Formula & Space group & Case & Theory & Remark & Result & lab value \\
\hline
Bi$_7$GaGe$_8$Te$_{20}$ & P3m1, #156 & - & DFT (LDA) & - & E$_f$ -0.14 eV per atom & - \\
YRuB2 & Pnma & - & DFT-r2SCAN & - & theoretical density 7.06 g cm⁻³; cohesive energy per atom 6.35 eV per atom; DOS at E$_F$ 0.635 per eV per atom & - \\
zinc telluride & P6$_2$22, #180 & - & r2SCAN+rVV10 & - & theoretical minimum direct energy gap 1.06 eV & ZnTe (cubic, F-43m): band gap = 2.26 eV (300 K) \\
barium tellurite & P2$_1$/m, #11 & - & DFT-r2SCAN & - & theoretical minimum direct energy gap 3.20 eV & smallest direct gap = 3.8 eV (powder, diffuse reflectance) \\
Zr3InN & Pm-3m & (111) surface & DFT-r2SCAN & - & WF 4.37 eV & - \\
Ti$_3$Ge$_2$ & P4/mbm, #127 & - & DFT-PBEsol & - & theoretical electronic band gap 0.00 eV & - \\
(10$\bar{1}$0) Ta$_2$V$_3$Ge surface & P6$_3$/mmc, #194 & - & DFT-r2SCAN & - & WF 4.41 eV & - \\
Sr$_4$FeRh$_2$O$_9$ & P321, #150 & - & DFT-r2SCAN & the magnetic order is undecided & net magnetization 0.00 μB/atom & - \\
alpha-tin(II) oxide & P4/nmm, #129 & - & r2SCAN+rVV10 & - & theoretical density 6.61 g cm⁻³; energy relative to competing phases 217 meV per atom; cohesive energy per atom 4.41 eV per atom & density = 6.446 g/cm³ (tetragonal), cohesive energy = 837.1 kJ/mol (enthalpy of atomisation at 298.15 K) \\
Zr$_4$AlC$_3$ & P6$_3$/mmc, #194 & - & revTPSS & - & net magnetization 0.00 μB/atom & - \\
(001) SrMgAg$_2$ surface & Pmma, #51 & - & RPBE & - & E$_{ad}$ of H using RPBE -0.187 eV; RPBE adsorption energy of CO -0.48 eV; RPBE adsorption energy of H relative to that of CO 0.30 eV & - \\
KPt$_2$S$_3$ & R$\bar{3}$m, #166 & - & r2SCAN+rVV10 & - & E$_f$ -0.78 eV per atom & - \\